* Pb4Cd3SeTe6 (C2/m, monoclinic): r²SCAN calculated largest E_g near the Fermi energy 0.337 eV, calculated HOMO-LUMO gap 0.337 eV
* CaPS3, neutral Va_Ca in a sheet, cell size N_atoms = 40: r2SCAN+D3(BJ)-ATM calculated largest E_g near the Fermi energy 3.044 eV, calculated HOMO-LUMO gap 0.111 eV
* Zn2GeSiN4 (I-42m, tetragonal), P_N, 1 out of 16: vdW-DF3-opt2 calculated largest E_g near the Fermi energy 0.534 eV, calculated HOMO-LUMO gap 0.534 eV
* RbLiZnSe2 (I-4m2, tetragonal), As_Se, 1 out of 18: CAM-B3LYP calculated largest E_g near the Fermi energy 4.157 eV, calculated HOMO-LUMO gap 4.157 eV, net magnetic moment of the simulation cell (spin only) 1 μB, highest spin magnetic moment among all atomic sites 0.446 μB
* CdHgSSe (P3m1), Te substituting for S (next to 4 Cd), 1 in 9: HSE06 calculated largest E_g near the Fermi energy 0.516 eV, calculated HOMO-LUMO gap 0.516 eV
* Bi3TaO7 (C2221, orthorhombic), W_Ta, 1 out of 4: HSE06 calculated largest E_g near the Fermi energy 1.826 eV, calculated HOMO-LUMO gap 1.242 eV, net magnetic moment of the simulation cell (spin only) 1 μB
* α-cristobalite SiO2 (P41212, tetragonal): PBEsol+D3(BJ) calculated largest E_g near the Fermi energy 6.191 eV, calculated HOMO-LUMO gap 6.191 eV [experiment: SiO2 (quartz, P3121): band gap 9.0 eV (approximate)]
* H6AlO4I (C2/c, monoclinic), Sn_Al, 1 out of 4: DD-PBE0 (remark: doubtful) calculated largest E_g near the Fermi energy 3.247 eV
* CrGa2AlO6 (R3), neutral Ga vacancy (site 2 of 2), 40-atom cell: HSE06 calculated largest E_g near the Fermi energy 2.157 eV, calculated HOMO-LUMO gap 0.751 eV, net magnetic moment of the simulation cell (spin only) 9 μB, highest spin magnetic moment among all atomic sites 2.777 μB
* Cd5ZnS2Se4 (Cm, monoclinic), Sb_Se (site 3 of 4), 1 out of 12: HSE06 calculated largest E_g near the Fermi energy 0.920 eV, calculated HOMO-LUMO gap 0.000 eV
* MgO2 (Pa-3), Rh substituting for Mg, 1 in 8: EV93 calculated largest E_g near the Fermi energy 1.699 eV, calculated HOMO-LUMO gap 0.000 eV [experiment: MgO2 (Pa-3): optical gap 4.41 eV (nanostructure, UV-Vis absorption)]
* CaPb4S5 (Immm, orthorhombic): HSE06 calculated largest E_g near the Fermi energy 1.344 eV, calculated HOMO-LUMO gap 1.344 eV
* SrI2 (Pbca, orthorhombic), Te_I (3-fold site), 1 out of 16: HSE06 calculated largest E_g near the Fermi energy 2.598 eV, calculated HOMO-LUMO gap 1.579 eV, net magnetic moment of the simulation cell (spin only) 1 μB
* BaPbF6 (R-3m): r²SCAN (remark: doubtful) calculated largest E_g near the Fermi energy 4.196 eV
* ZrO2 (P42/nmc, tetragonal), Ni_Zr, 1 out of 8: r²SCAN calculated largest E_g near the Fermi energy 2.395 eV, calculated HOMO-LUMO gap 0.000 eV [experiment: undoped ZrO2 (tetragonal, P42/nmc): band gap 5.8 eV]
* Cu2HgSiS4 (Pmn21), Zr substituting for Hg, 1 in 4: evGW0@PBEsol calculated largest E_g near the Fermi energy 1.031 eV, calculated HOMO-LUMO gap 1.031 eV